Computed values

Formula, Symmetry, System, Theory, Result, experiment
Ba2MgF6, P-3m1, "(10-10) surface, 9.9 Å film", PBEsol, surface energy 0.62 J/m2, -
LaTiNi2Ge2, "P-3m1, #164", -, PBEsol, atomic volume 16.9 Å³ per atom, -
La3Al2Sn2, "Immm, #71", "(100) surface, slab thickness = 6.6 Å", PBEsol, density of states within about 0.2 eV of the Fermi energy 1.088 states/eV per atom, -
VMo4, "C2/m, #12", "(001) surface, slab thickness = 10.7 Å", HSE06, density of states within about 0.2 eV of the Fermi energy 0.583 states/eV per atom, -
Ru2Ir, "P-3m1, #164", "(10-10) surface, slab thickness = 4.7 Å", r2SCAN, surface energy 2.86 J/m2, -
MgSnC2O6, "R-3, #148", "germanium substitutional on carbon (GeC), 1/14 substitution", AK13, computed widest band gap in the vicinity of the Fermi level 4.071 eV; computed energy gap between occupied and unoccupied states 4.071 eV, -
AlB2PAs2, Imm2, -, PET-OMAD-S (machine-learned potential), atomic volume 15.6 Å³ per atom, -
Rh8Ni, "I4/mmm, #139", "(110) surface, slab thickness = 5.6 Å", HSE06, density of states within about 0.2 eV of the Fermi energy 0.649 states/eV per atom, -
PuSb (plutonium monoantimonide), "Fm-3m, #225", -, BEEF-vdW, net magnetization 2.53 μB per atom, "saturation moment per atom 0.34 μB (single crystal, 5 K, SQUID magnetization)"
GeSi12C, R3m, "In substituting for Ge, 1 in 4", r2SCAN, "a 3.768 Å; unit cell dimension c 65.25 Å; doped-site bond distance d_avg, averaged over the 4 nearest neighbours 2.503 Å; change in average atomic volume 0.810 %", -
Cs2ThI6, P-3m1, "(10-10) surface, 21.7 Å film", PET-MAD-S 1.6+D3(BJ) (machine-learned potential), surface energy 0.15 J/m2, -
Ga6Sn, "P4/nbm, #125", "(101) surface, slab thickness = 7.1 Å", r2SCAN, density of states within about 0.2 eV of the Fermi energy 0.344 states/eV per atom, -